DFT results

formula & space group & system & functional & remark & result & experiment \\
\hline
NaBaBi & F-43m & - & PET-OMat-S (machine-learned potential) & - & formation energy -0.69 eV/atom & - \\
tetragonal Ti3Mo2Pd & P4/mmm, #123 & - & BLYP & - & density of states within about 0.2 eV of the Fermi level 1.055 states/eV per atom & - \\
HP-Bi2O3 & P31c, #159 & -0.8% biaxial strain in the (0001) plane & r²SCAN & - & strain normal to the (0001) plane 0.139 % & - \\
tetragonal ordered CdS0.2Se0.8 & I-4m2, #119 & - & r²SCAN & - & lowest optical phonon at the zone centre (negative if imaginary) 34.87 cm⁻¹; mean lattice thermal conductivity at 300 K 7.019 W/(m K); lattice thermal conductivity across the c axis at 300 K 7.432 W/(m K); mean lattice thermal conductivity at 300 K with a single isotope of each element 7.193 W/(m K) & - \\
monoclinic KRbLaYTe4 & P2/m, #10 & +0.8% biaxial strain in the (001) plane & r²SCAN+SOC & - & energy relative to the unstrained cell 0.858 meV/atom; mean in-plane stress, positive in tension 0.441 GPa & - \\
cubic Sr6SnS8 & Fm-3m, #225 & - & TM & - & formation energy -1.92 eV/atom & - \\
trigonal TiNbMo4 & P-3m1, #164 & - & LDA & - & volume 15.3 Å³/atom & - \\
delafossite AgInO2 & R-3m, #166 & +2.4% uniaxial strain along [1-100] & LDA & without LO-TO splitting & highest zone-center phonon 622 cm-1 & unstrained AgInO2 (3-layer polytype, R-3m): highest zone-centre phonon 614 cm⁻¹ (powder, Raman) \\
Sn7Ge6Pb2Si & Pm & - & r²SCAN & - & formation energy 0.11 eV/atom & - \\
monoclinic Ag2Cu3Al2 & C2/m, #12 & - & vdW-DF & - & density of states within about 0.2 eV of the Fermi level 0.266 states/eV per atom & - \\
monoclinic WInO4 & P21/c, #14 & -3.6% uniaxial strain along [100] & PBEsol & without LO-TO splitting & highest zone-center phonon 768 cm-1 & - \\
ilmenite-type ZnMnO3 & - & - & GAM & - & volume 10.5 Å³/atom & - \\
trigonal BaGaBi & P3m1, #156 & - & PBEsol & without LO-TO splitting & highest zone-center phonon 151 cm-1 & - \\
tetragonal Ga2SbBi & I-42d, #122 & on the lattice of Al2SbBi & PBEsol & - & lowest optical phonon at the zone centre (negative if imaginary) 39.07 cm⁻¹ & - \\
Na2CsNbO4 & I-42m & - & r²SCAN+D3(BJ) & - & lowest optical phonon at the zone centre (negative if imaginary) 91.81 cm⁻¹; mean electronic relative permittivity 2.865; long-wavelength refractive index (mean over directions) 1.693; birefringence (extraordinary less ordinary index) 0.018 & - \\
tetragonal BaRu2AsP & I4mm, #107 & - & PBEsol & - & formation energy -0.85 eV/atom & - \\
Cu3Au-type HfIr3 & - & at 2 GPa & PET-OMAD-S (machine-learned potential) & without LO-TO splitting & highest zone-center phonon 180 cm-1 & - \\
V2AlC MAX phase & P63/mmc & +4.5% uniaxial strain along [1-100] & r²SCAN & - & density of states within about 0.2 eV of the Fermi level 0.578 states/eV per atom; energy relative to the unstrained cell 21.97 meV/atom; uniaxial stress, positive in tension 12.83 GPa & - \\
alpha-CdSO4 & - & at 4 GPa & r²SCAN & without LO-TO splitting & highest zone-center phonon 1129 cm-1 & - \\
cubic Hf2FeCu & Fm-3m, #225 & - & PBEsol & - & volume 15.6 Å³/atom & - \\
tetragonal TaPt3Zn2 & P4/mmm, #123 & on the lattice of VPt3Zn2 & PET-OMat-S (machine-learned potential) & without LO-TO splitting & highest zone-center phonon 223 cm-1 & - \\
TiAlSe & P4/nmm & - & HSE06 & - & calculated band gap 0.00 eV & - \\
rock-salt SrO & Fm-3m, #225 & +1.5% uniaxial strain along [001] & LDA & - & energy relative to the unstrained cell 2.050 meV/atom; uniaxial stress, positive in tension 2.604 GPa & - \\
monoclinic ordered Mg0.5Cd0.25Hg0.25Se & Pm, #6 & +1% biaxial strain in the (100) plane & HSE06 & - & calculated smallest direct gap 1.736 eV & - \\
CaCd2Zn2S5 & R3m & - & HSE06 & - & density 3.815 g/cm³; mean distance to the nearest neighbour 2.444 Å; lattice constant a 4.062 Å; lattice constant c 50.81 Å; mean distance from the S site to its first shell of neighbours 2.497 Å & - \\
Cs2P2SO5 & Imm2 & +2% biaxial strain in the (001) plane & LDA & - & energy relative to the unstrained cell 2.282 meV/atom; mean in-plane stress, positive in tension 0.843 GPa & - \\
CsRbLi4I6 & C2/m & - & HSE06 & - & calculated smallest direct gap 4.624 eV; hole mass (harmonic mean over directions) 0.747 m_e & - \\
rhombohedral ZnScS2 & R-3m, #166 & - & PBEsol & - & formation energy -1.22 eV/atom & - \\
MnCr2S4 & P-1 & - & r²SCAN & doubtful & bulk modulus 73 GPa & - \\
Ga2NP & P-4m2 & - & HSE06 & - & calculated smallest direct gap 1.393 eV & - \\
4H-SiC & - & +0.8% uniaxial strain along [11-20] & LDA & - & volume 10.3 Å³/atom & unstrained SiC (R3m): volume 10.35 Å³/atom (diffraction) \\
rhombohedral AgNS3 & R3m, #160 & - & PET-OMat-S (machine-learned potential) & - & highest zone-centre vibration of the computed cell 805.2 cm⁻¹ & - \\